Simulation summary

dhcp Co in P63/mmc, (0001) surface, 6.0 Å film by PBE -> work function Φ 5.03 eV [experiment: Co (hcp, P63/mmc): work function 5.1 eV ((0001) face, 300 K, photoemission)]
ordered Hf0.5Ti0.5Te2, neutral vacant hafnium site in a sheet, 36-atom cell by PBEsol -> work function Φ 5.05 eV
Pt3Se4Te2 in P3m1, 2D sheet, 1 layer by r2SCAN (remark: doubtful) -> work function Φ 4.92 eV
Li2AgSn in Fm-3m, (110) surface, 9.2 Å film by optB88-vdW -> work function Φ 3.79 eV
Ge2SiC in P3m1, (11-20) surface, 7.1 Å film by LDA -> work function Φ 4.54 eV
PtSSe, phosphorus-for-sulfur substitution in a sheet, 1 in 12 by PBEsol (remark: doubtful) -> work function Φ 5.70 eV
orthorhombic tungsten phosphide, (100) surface, 11.5 Å film by PBEsol -> work function Φ 5.00 eV
BiPd in P63/mmc, (11-20) surface, 8.5 Å film by PBEsol -> work function Φ 4.37 eV
Sr2Pt2Cd in Immm, (100) surface, 6.8 Å film by LDA -> work function Φ 3.43 eV
CaZrAl2Pb2 in I4mm, (100) surface, 8.5 Å film by PBEsol -> work function Φ 3.17 eV
4Ha-niobium diselenide, 2D sheet, 5 layers by optB88-vdW -> work function Φ 5.85 eV [experiment: NbSe2 (P63/mmc): work function 5.9 eV]
HfTi5N6 in C2/m, (100) surface, 13.6 Å film by PBEsol -> work function Φ 3.23 eV
ordered NiGe0.5Si0.5 in Pmc21, (010) surface, 16.9 Å film by optB88-vdW -> work function Φ 4.64 eV
B20 cobalt monosilicide, (001) surface, 8.9 Å film by optB86b-vdW -> work function Φ 4.70 eV [experiment: CoSi (P213): work function 4.87 eV (polycrystal)]
CuAl3 in Pm-3m, (111) surface, 9.0 Å film by LDA -> work function Φ 4.20 eV
tungsten dinitride in P-6m2, (11-20) surface, 5.8 Å film by PBEsol -> work function Φ 3.86 eV
PNbS4 in I-4, (100) surface, 14.1 Å film by PBE (remark: doubtful: the cells may differ in a second way, such as a distortion that only some of them made, so their differences needn't come from the stated change) -> work function Φ 5.60 eV
δ-tungsten mononitride, (11-20) surface, 5.7 Å film by r2SCAN (remark: doubtful) -> work function Φ 4.63 eV [experiment: WN (phase not stated): work function 5 eV]
L12 AuPd3, (111) surface, 9.1 Å film by PBE -> work function Φ 5.28 eV
orthorhombic copper germanium selenide in Imm2, (010) surface, 11.9 Å film by r2SCAN (remark: doubtful) -> work function Φ 4.86 eV
Ta3CN2 in Amm2, (010) surface, 9.2 Å film by PBEsol -> work function Φ 4.48 eV
titanium disilicide, (001)-oriented film, about 7 Å thick, with Sn for the outermost Si by PBE -> work function Φ 4.04 eV
MnCo in P-6m2, (11-20) surface, 7.3 Å film by PBEsol (remark: doubtful) -> work function Φ 4.13 eV
TiIn in P4/mmm, (110) surface, 8.4 Å film by PBE -> work function Φ 4.06 eV